Compound	Symmetry	Case	Method	Result	observed
ordered HgSn₀.₅Ge₀.₅P₂	I4̄	-	r2SCAN	density 6.224 g/cm³; mean distance to the nearest neighbour 2.421 Å; lattice constant a 5.819 Å; lattice constant c 11.29 Å; mean distance from the Ge site to its 4 nearest neighbours 2.345 Å	-
SnCdS₂	P3̄m1	-	r2SCAN	density 5.372 g/cm³; mean distance to the nearest neighbour 2.798 Å; lattice constant a 3.935 Å; lattice constant c 6.806 Å; mean distance from the Cd site to its 12 nearest neighbours 3.257 Å	-
TiNbAgAl₅	P4/mmm	-	r2SCAN	density 4.906 g/cm³; mean distance to the nearest neighbour 2.733 Å; lattice constant a 3.865 Å; lattice constant c 8.691 Å; mean distance from the Ag site to its 12 nearest neighbours 2.849 Å	-
calcium monoselenide	P6₃/mmc	-	r2SCAN	density 3.101 g/cm³; mean distance to the nearest neighbour 2.890 Å; mean distance from Ca to its 4 nearest neighbours 2.902 Å	CaSe (Fm-3m): density 3.8 g/cm³
TiMnPt₂	I4/mmm	-	r2SCAN	density 13.68 g/cm³; mean distance to the nearest neighbour 2.741 Å; mean distance from Mn to its 12 nearest neighbours 2.767 Å	-
TiSi4C5	P3m1	-	r2SCAN	density 3.363 g/cm³; mean distance to the nearest neighbour 1.899 Å; lattice constant a 3.125 Å; lattice constant c 12.86 Å; mean distance from the Ti site to its 4 nearest neighbours 1.996 Å	-
FrInSe2	R-3m	-	r2SCAN	density 6.533 g/cm³; mean distance to the nearest neighbour 3.022 Å; lattice constant a 4.150 Å; lattice constant c 25.35 Å; mean distance from the In site to its 6 nearest neighbours 2.815 Å	-
Mg₂NiAu	Fm3̄m	-	r2SCAN	density 8.141 g/cm³; mean distance to the nearest neighbour 2.721 Å; lattice constant a 6.285 Å; mean distance from the Au site to its 8 nearest neighbours 2.721 Å	-
TiHfSb	I4mm	-	r2SCAN	density 9.643 g/cm³; mean distance to the nearest neighbour 2.952 Å; lattice constant a 3.609 Å; lattice constant c 9.207 Å; mean distance from the Hf site to its 10 nearest neighbours 3.007 Å	-
HgHfF₆	Fm3̄m	-	HSE06	density 5.176 g/cm³; mean distance to the nearest neighbour 2.029 Å; lattice constant a 8.585 Å; mean distance from the Hg site to its 6 nearest neighbours 2.303 Å	-
SrAl₂Te₄	I422	-	r2SCAN	density 4.568 g/cm³; mean distance to the nearest neighbour 2.763 Å; lattice constant a 8.400 Å; lattice constant c 6.717 Å; mean distance from the Sr site to its 8 nearest neighbours 3.539 Å	-
Cs₂SnS₂O₈	R3̄m	-	r2SCAN	density 4.426 g/cm³; mean distance to the nearest neighbour 1.785 Å; lattice constant a 5.683 Å; lattice constant c 23.20 Å; mean distance from the Sn site to its 6 nearest neighbours 2.624 Å	-
Sr2SiN2F2	P-3m1	-	r2SCAN	density 3.489 g/cm³; mean distance to the nearest neighbour 2.105 Å; lattice constant a 4.020 Å; lattice constant c 9.158 Å; mean distance from the Si site to its 2 nearest neighbours 1.595 Å	-
Au6ZnCu2	P-1	-	PBEsol	density 16.46 g/cm³; mean distance to the nearest neighbour 2.668 Å; lattice constant a 4.029 Å; lattice constant b 6.085 Å; lattice constant c 6.309 Å; mean distance from Cu to its 12 nearest neighbours 2.734 Å	-
InAgSn₈	C222	-	PBEsol	density 7.436 g/cm³; mean distance to the nearest neighbour 2.895 Å; lattice constant a 6.584 Å; lattice constant b 12.08 Å; lattice constant c 6.581 Å; mean distance from the In site to its 8 nearest neighbours 3.061 Å	-
BeZn5Se6	P3m1	-	r2SCAN	density 5.128 g/cm³; mean distance to the nearest neighbour 2.397 Å; lattice constant a 3.941 Å; lattice constant c 19.49 Å; mean distance from the Be site to its 4 nearest neighbours 2.338 Å	-
V₂Al	Fmmm	-	r2SCAN	density 5.162 g/cm³; mean distance to the nearest neighbour 2.582 Å; lattice constant a 3.163 Å; lattice constant b 4.148 Å; lattice constant c 12.64 Å; mean distance from the V site to its 8 nearest neighbours 2.613 Å	-
oP10-chromium tetraboride	-	-	r2SCAN	density 4.324 g/cm³; mean distance to the nearest neighbour 1.788 Å; lattice constant a 4.711 Å; lattice constant b 5.452 Å; lattice constant c 2.848 Å; mean distance from Cr to its 12 nearest neighbours 2.169 Å	density 4.25 g/cm³ (orthorhombic), a = 4.747, b = 5.48, c = 2.868 Å (single crystal, single-crystal X-ray diffraction, on the paper's own axes)
AuCuHgSnS4	I-4	-	r2SCAN	density 6.467 g/cm³; mean distance to the nearest neighbour 2.372 Å; lattice constant a 5.728 Å; lattice constant c 11.08 Å; mean distance from the Sn site to its 4 nearest neighbours 2.449 Å	-
Sr₃LaY₃O₉	R3	-	r2SCAN	density 5.031 g/cm³; mean distance to the nearest neighbour 2.279 Å; lattice constant a 5.984 Å; lattice constant c 25.94 Å; mean distance from the Sr site to its first shell of neighbours 2.621 Å	-
TaRh	P4/nmm	-	r2SCAN	density 14.71 g/cm³; mean distance to the nearest neighbour 2.614 Å; lattice constant a 3.260 Å; lattice constant c 6.032 Å; mean distance from the Rh site to its 14 nearest neighbours 2.933 Å	-
MoNb₂CN₂	I4/mmm	-	r2SCAN	density 8.289 g/cm³; mean distance to the nearest neighbour 2.139 Å; lattice constant a 3.106 Å; lattice constant c 13.36 Å; mean distance from the Mo site to its 6 nearest neighbours 2.214 Å	-
ordered MgSe₀.₅S₀.₅	P3m1	periodic 3/3 multilayer	r2SCAN	density 2.724 g/cm³; mean distance to the nearest neighbour 2.488 Å; lattice constant a 4.118 Å; lattice constant c 19.88 Å; mean distance from Se to its 4 nearest neighbours 2.549 Å; mean distance from S to its 4 nearest neighbours 2.473 Å	-
Au₂CdSiSe₄	I4̄2m	-	r2SCAN	density 6.968 g/cm³; mean distance to the nearest neighbour 2.430 Å; lattice constant a 5.888 Å; lattice constant c 11.69 Å; mean distance from the Au site to its 4 nearest neighbours 2.601 Å	-
Ta₂RuN	P6̄m2	-	r2SCAN	density 14.65 g/cm³; mean distance to the nearest neighbour 2.358 Å; lattice constant a 2.932 Å; lattice constant c 7.261 Å; mean distance from the Ta site to its 3 nearest neighbours 2.220 Å	-
Zr4S3Se2Te3	P3m1	-	r2SCAN+rVV10	density 5.242 g/cm³; mean distance to the nearest neighbour 2.728 Å; lattice constant a 3.723 Å; lattice constant c 26.44 Å; mean distance from the Zr site to its 6 nearest neighbours 2.745 Å	-
YScZnNi	F-43m	-	r2SCAN	density 5.658 g/cm³; mean distance to the nearest neighbour 2.908 Å; lattice constant a 6.715 Å; mean distance from the Zn site to its 8 nearest neighbours 2.908 Å	-
caesium tetrachloropalladate(II)	P4/mmm	-	PBEsol	density 3.415 g/cm³; mean distance to the nearest neighbour 2.641 Å; lattice constant a 7.365 Å; lattice constant c 4.607 Å; mean distance from the Cs site to its 8 nearest neighbours 3.490 Å	density 3.39 g/cm³ (tetragonal), a = 7.53, c = 4.65 Å (tetragonal, X-ray diffraction)
TaAgGe₂	P4/nmm	-	r2SCAN	density 10.77 g/cm³; mean distance to the nearest neighbour 2.698 Å; lattice constant a 3.743 Å; lattice constant c 9.558 Å; mean distance from the Ag site to its 8 nearest neighbours 2.701 Å	-
NbV₅N₃	Cm	-	r2SCAN	density 6.607 g/cm³; mean distance to the nearest neighbour 1.982 Å; lattice constant a 4.962 Å; lattice constant b 8.560 Å; lattice constant c 4.613 Å; β of the conventional cell 91.65 °	-
HfSnS₂Te₂	P3m1	-	r2SCAN+D3(BJ)	density 6.391 g/cm³; mean distance to the nearest neighbour 2.732 Å; lattice constant a 3.803 Å; lattice constant c 12.79 Å; mean distance from the Hf site to its 6 nearest neighbours 2.852 Å	-
YCu2Ag2Zn2	Imm2	-	r2SCAN	density 8.197 g/cm³; mean distance to the nearest neighbour 2.575 Å; lattice constant a 5.089 Å; lattice constant b 6.733 Å; lattice constant c 6.652 Å; mean distance from Cu to its 11 nearest neighbours 2.795 Å	-